Calculated properties

Ni4Zn4As4H in Cm / r²SCAN / ΔH_f -0.15 eV/atom
magnesium titanate (111) in Ibca / r²SCAN / specific surface energy 0.96 J m-2
ZnMoTeO6 in P21212 / HSE06 / calculated lowest direct bandgap 4.34 eV / calculated band-gap energy (incl. SOC) 4.18 eV
RhTl in Pm-3m / r²SCAN+rVV10 / calculated energy band gap 0.00 eV
GaCr2VO6 in C2/c / HSE06 / ΔH_f -2.34 eV/atom
NaOH·H2O in Pca21 / r²SCAN+rVV10 / ΔH_f -1.29 eV/atom; vs lab value: NaOH(H2O) (Pbca): formation enthalpy -173.24 kcal/mol
TaRuTe4 in Pmn21 / r²SCAN / cell volume per atom 27.3 Å^3/atom
skutterudite FeAs3 / r²SCAN / D_calc 6.49 g/cm³ / energy above the lowest-energy combination of other phases 17 meV atom⁻¹ / cohesive energy (E_coh) 3.40 eV/atom / total density of states (TDOS) at E_F 0.11 per eV per atom
Zn5In2Sn5N12 in Pc, O atom occupying a N lattice site / derived from HSE06, and from a hydrogen-like model (on r²SCAN+rVV10's band mass), and from the study of a defect (r²SCAN+rVV10, against HSE06's band edges) / formation energy of the ionized donor at the CBM 0.18 eV
KHf2N3 in P-3m1 / HSE06 / calculated energy band gap 2.76 eV
CoAuO2 in P63/mmc / r²SCAN / ΔH_f -0.93 eV/atom
NiIrSn2 in Pnnm / r²SCAN+rVV10 / D_calc 11.13 g/cm³ / energy above the lowest-energy combination of other phases -8 meV atom⁻¹ / cohesive energy (E_coh) 5.14 eV/atom / total density of states (TDOS) at E_F 0.42 per eV per atom
UZr2C3 in C2/m / r²SCAN, from the Fermi surface / mean plasma energy ħω_p 2.91 eV
Ca5CuO6 in C2/m / r²SCAN+U+rVV10 / cell volume per atom 12.9 Å^3/atom
Ta3Sn2B4 in Immm / r²SCAN / ΔH_f -0.45 eV/atom
Sc3TiAs4 in R-3m, (11-20) surface / r²SCAN / r2SCAN-calculated energy of nondissociative adsorption of H2 -0.30 eV
BaSrMg2Ta2N6 in Pmmn / r²SCAN / average surface energy of the equilibrium crystal shape 0.72 J m-2 / area fraction of the dominant facet family in the Wulff shape 61 % / ECS flatness 2.84 / Wulff shape elongation 1.31 / E_form (5 nm NP) -1.190 eV/atom
Ni5Be6 in Immm / r²SCAN / cell volume per atom 9.2 Å^3/atom
InGaS3 in Cmc21 / r²SCAN+rVV10 / cell volume per atom 22.3 Å^3/atom
SrCu2GeSe2S2 in P3121 / HSE06 / calculated energy band gap 2.02 eV
α-gadolinium sesquisulfide / r²SCAN (remark: the magnetic order is undecided) / net magnetic moment μ 0.00 μ_B/atom
MgZnBeTe3 in Cc / r²SCAN+rVV10 / cell volume per atom 27.6 Å^3/atom
Be2OS in I-42d / r²SCAN / D_calc 2.69 g/cm³ / energy above the lowest-energy combination of other phases 236 meV atom⁻¹ / cohesive energy (E_coh) 5.21 eV/atom
BaYbS2 in R-3m / r²SCAN+rVV10 / D_calc 5.92 g/cm³ / energy above the lowest-energy combination of other phases 59 meV atom⁻¹ / cohesive energy (E_coh) 5.07 eV/atom
FeNi2 in Pmma / r²SCAN / maximum local magnetic moment 3.17 μB / μ_0M_s 1.56 T / Fermi-level spin polarization magnitude 49 % / magnetic energy difference ΔE = E_other − E_FM (lowest-energy other order) 42 meV per magnetic atom; vs lab value: FeNi2 (alloy, Fm-3m): saturation moment per atom 1.444 μB (2 K, SQUID)
NaCa6GdF16 in Cm / r²SCAN / ΔH_f -4.13 eV/atom
W4Pt2C3 in P63/mmc / r²SCAN / D_calc 17.59 g/cm³ / energy above the lowest-energy combination of other phases 140 meV atom⁻¹ / cohesive energy (E_coh) 7.44 eV/atom / total density of states (TDOS) at E_F 0.41 per eV per atom
YMnWO6 in Pna21 / r²SCAN / cell volume per atom 11.5 Å^3/atom
CaCu2TiO4 in P2/c / HSE06 / calculated energy band gap 2.70 eV
Ta2CBi2 in R-3m / r²SCAN+rVV10 / ΔH_f -0.25 eV/atom
Hf3InB4Bi in P3m1 / r²SCAN, for its lowest face / surface energy 0.13 J m-2 / electron work function 3.90 eV
Pr3Os4Ge13 in Pm-3n / r²SCAN / ΔH_f -0.31 eV/atom